Simulation summary

## strontium tungstate (SrWO₄) (space group C2/c, #15)
r2SCAN results
lattice constant a: 7.701 Å
lattice constant b: 11.94 Å
lattice constant c: 5.445 Å

## C54 TiGe2 (space group Fddd), (100) surface, 3.7 Å film
BLYP results
remark: doubtful: it includes the strain energy of another functional's geometry
surface energy: 0.8 J/m2

## beta-GaAlO₃ (space group C2/m, #12), (100)-oriented surface, d_slab = 11.8 Å
HSE06@PBE results
computed band gap: 4.7 eV
measured: GaAlO3 (alloy, R-3c): band gap = 6.45 eV (film, XPS energy-loss onset)

## W₂SSe₃ (space group Pmc2₁, #26), 2D sheet, 2 ML
r2SCAN+D3(BJ) results
remark: doubtful
electron affinity: 4.1 eV

## TiNbB₂ (space group Amm2, #38), (010)-oriented surface, d_slab = 8.2 Å
LDA results
work function: 3.7 eV

## CdZnSe2 (space group P3m1), (11-20) surface, 4.2 Å film
PBE0@PBE results
electron affinity: 3.1 eV

## n = 2 Ruddlesden–Popper Sr₃Ti₂O₇, Ta_Ti center, 1 in every 4 substituted
PBE results
computed widest gap near the Fermi level: 2.119 eV
computed gap between filled and empty levels: 0.000 eV
measured: undoped Sr3Ti2O7 (layered perovskite, I4/mmm): band gap = 3.2 eV

## rock-salt MgS (space group Fm-3m)
HSE03 results
computed band gap: 3.5 eV

## In3AsSb2 (space group I-4m2), (100) surface, 9.1 Å film
PBEsol results
mean distance to the nearest neighbour: 2.725 Å
distance between the film's outermost nuclei: 7.493 Å
shortest distance between two atoms: 2.610 Å

## Cd₂SSe (space group Pmn2₁, #31)
HSE06@PBE results
computed smallest direct gap: 1.754 eV

## Mg₃STe₂ (space group P3m1, #156)
PBEsol results
energy of formation: -1.0 eV/atom

## WO2Br2 (space group Pmma), sheet, 2 layers
rev-vdW-DF2 results
cleavage energy: 0.1 J/m2

## Li₁₅Si₄ (space group I4̄3d, #220), As_Si center, 1 in every 8 substituted
r2SCAN results
remark: doubtful
density of states within about 0.4 eV of the Fermi level: 0.150 states/eV per atom

## AgCuIn₄ (space group I422, #97)
optB88-vdW results
density of states within about 0.4 eV of the Fermi level: 0.397 states/eV per atom

## PbFCl (space group P6₃/mmc, #194), O_F center, doped with 12.5% oxygen
LDA results
computed widest gap near the Fermi level: 2.677 eV
computed gap between filled and empty levels: 0.162 eV
measured: undoped PbFCl (P4/nmm): optical gap = 4.59 eV (single crystal, transmission edge)

## Ga₂Al₃As₃Sb₂ (space group Cm, #8), (010)-oriented surface, d_slab = 4.2 Å
PBE results
surface energy: 0.5 J/m2

## LiScCoH₅ (space group P4/nmm, #129), neutral V_H center (3-fold site), pure-element reservoirs, 32-atom supercell
PBE results
defect formation energy: 0.6 eV

## tetragonal tungsten disilicide, (001)-oriented surface, d_slab = 15.7 Å
PW91 results
work function: 4.6 eV
measured: WSi2 (I4/mmm): work function = 4.62 eV

## NbW3 (space group Cmmm)
PBEsol results
lattice constant a: 3.174 Å
lattice constant b: 4.489 Å
lattice constant c: 9.015 Å
density: 16.66 g/cm³
mean distance to the nearest neighbour: 2.726 Å
shortest distance between two atoms: 2.718 Å

## Hf₂Ti₂NbC₄N (space group Imm2, #44)
SevenNet-0 (machine-learned potential) results
volume: 11 Å³/atom

## Ag2Mg4Ga2Se7S (space group Pm)
r2SCAN results
volume: 25 Å³/atom

## Ti₅NbRu₆ (space group I4/mmm, #139), neutral Ti_Ru center (next to 2 Nb and 6 Ti), pure-element reservoirs, 24-atom supercell
r2SCAN results
defect formation energy: 1.3 eV

## manganese ditelluride (MnTe₂) (space group Pa3̄, #205), (001)-oriented surface, d_slab = 12.6 Å
PBEsol results
density of states within about 0.2 eV of the Fermi level: 0.864 states/eV per atom
spin polarisation near the Fermi level: -68.34 %
largest spin moment on one atom: 3.102 μB

## alpha-caesium bifluoride, Ba_Cs center, 1 in every 8 substituted
PBE results
lattice constant a: 6.236 Å
lattice constant c: 8.138 Å
mean distance from the doped site to its 8 nearest neighbours: 2.751 Å
change in volume per atom: 2.159 %

## InNbSe2Te2 (space group P2/m), S substituting for Te, 1 in 8
rev-vdW-DF2 results
remark: doubtful: the average over energy may be far from the value at the Fermi level itself, and can even change the other way
density of states within about 0.4 eV of the Fermi level: 0.452 states/eV per atom

## SiWO4 (space group P-4m2)
LDA results
density of states within about 0.4 eV of the Fermi level: 0.403 states/eV per atom

## Cd₄TeSe₃ (space group P4̄3m, #215), neutral V_Te center, pure-element reservoirs, 32-atom supercell
LAK results
remark: doubtful: it includes the strain energy of another functional's geometry
defect formation energy: 1.5 eV

## MgIn₃ (space group I4/mmm, #139)
r2SCAN results
volume: 24 Å³/atom

## HfSeTe (space group P3m1, #156), 2D sheet, number of layers: 1
rev-vdW-DF2 results
remark: doubtful
work function: 5.0 eV

## Al₂GaP₂As (space group P3m1, #156)
HSE06@PBE results
computed band gap: 1.9 eV

## TaNbC (space group P3m1), Cr substituting for Nb, 1 in 9
PBEsol results
lattice constant a: 3.088 Å
lattice constant c: 4.908 Å
mean distance from the doped site to its 3 nearest neighbours: 2.046 Å
change in volume per atom: -1.446 %

## ilmenite-type calcium tin oxide, (0001)-oriented surface, d_slab = 20.3 Å
PBEsol results
ionization energy: 4.4 eV
measured: CaSnO3 (Pnma): ionisation energy = 8.305 eV (film, 12 nm, in situ UPS)